Computed values

LDA gives ε-InSe (P-6m2) (remark: doubtful: the gap is so narrow that the bands may be crossed or inverted) a calculated lowest direct band-gap energy E_dir of 0.051 eV. Experiment gives InSe (P-6m2) a band gap of 1.31 eV (4 K, near-band-edge photoluminescence peak).
revPBE+D3(BJ) gives GaIn3SSe3 (P3m1, no. 156) a calculated lowest direct band-gap energy E_dir of 0.545 eV.
PBEsol predicts that BaSrZrSnO6 (F-43m) has a calculated lowest direct band-gap energy E_dir of 4.276 eV.
GLLB-SC predicts that TiSiO4 (P-3m1) has a calculated lowest direct band-gap energy E_dir of 5.622 eV.
PBE predicts that Li2NbO6Ta (R3, no. 146) (shear strain of +3.6% between the [0001] and [1-100] directions) has a calculated lowest direct band-gap energy E_dir of 4.096 eV.
PBEsol gives AlGaSc2Se6 (R3, no. 146) a calculated lowest direct band-gap energy E_dir of 1.241 eV.
PBE0@PBE predicts that Al2GaInN4 (P3m1, no. 156) has a calculated lowest direct band-gap energy E_dir of 2.971 eV.
rev-vdW-DF2 predicts that WMoS2Se2 (R3m) (at 1 GPa) has a calculated lowest direct band-gap energy E_dir of 1.539 eV. Measurements on WMoS2Se2 (alloy, P63/mmc) find an optical gap of 1.74 eV (nanostructure, UV-Vis absorbance).
PBEsol gives CsPbCl3 (Pnma) a calculated lowest direct band-gap energy E_dir of 3.368 eV.
PBE+D3(BJ) gives ordered AlSe0.75S0.25 (P3m1, no. 156) ((0001) in-plane biaxial strain of +1.6%) a calculated lowest direct band-gap energy E_dir of 1.844 eV.
LDA predicts that BaIK3Se2 (P4/mmm, no. 123) has a calculated lowest direct band-gap energy E_dir of 0.826 eV.
rev-vdW-DF2 gives GeSbSc3Se7 (P3m1, no. 156) a calculated lowest direct band-gap energy E_dir of 0.915 eV.
PBE gives MgCd2ZnSe4 (I-4) a calculated lowest direct band-gap energy E_dir of 1.115 eV.
PBEsol gives InScO3 (P63/mmc) (at 3 GPa) a calculated lowest direct band-gap energy E_dir of 2.406 eV.
r²SCAN predicts that AlAs2Ga2Sb (Cm, no. 8) ((001) in-plane biaxial strain of -2%) has a calculated lowest direct band-gap energy E_dir of 1.070 eV.
PBE predicts that As3Cl3Cs4 (Cm, no. 8) ((001) in-plane biaxial strain of +2%) has a calculated lowest direct band-gap energy E_dir of 0.450 eV.
GW (G0W0@LDA) gives B1 ClTl a calculated lowest direct band-gap energy E_dir of 3.794 eV. In the lab, ClTl (CsCl structure, Pm-3m) shows a smallest direct gap of 3.41 eV (4.2 K, X6+ to X6-).
r2SCAN+rVV10 predicts that ordered Hf0.5Zr0.5O2 (P-4m2, no. 115) has a calculated lowest direct band-gap energy E_dir of 4.864 eV.
r²SCAN gives CsCl-type CsH (Pm-3m, no. 221) (shear strain of +2.25% between the [110] and [001] directions) a calculated lowest direct band-gap energy E_dir of 3.108 eV. In the lab, CsH (Fm-3m) shows a band gap of 4.4 eV (at zero pressure).
HSE06@PBE predicts that CdMg2O4Zn (Pm, no. 6) (shear strain of +3.38% between the [001] and [010] directions) has a calculated lowest direct band-gap energy E_dir of 2.724 eV.
LDA gives 4H-SZn (shear strain of +3% between the [11-20] and [1-100] directions) a calculated lowest direct band-gap energy E_dir of 1.963 eV. In the lab, unstrained SZn (4H, P63mc) shows a band gap of 3.85 eV.
revPBE gives Zn2PI (R3m) (at 1 GPa) a calculated lowest direct band-gap energy E_dir of 1.039 eV.
GW (G0W0@PBE) gives In4SSe2Te (P3m1, no. 156) a calculated lowest direct band-gap energy E_dir of 0.717 eV.
HSE06 predicts that ordered Ge0.5Si0.5P (P3m1, no. 156) (P = 0.5 GPa) has a calculated lowest direct band-gap energy E_dir of 1.724 eV.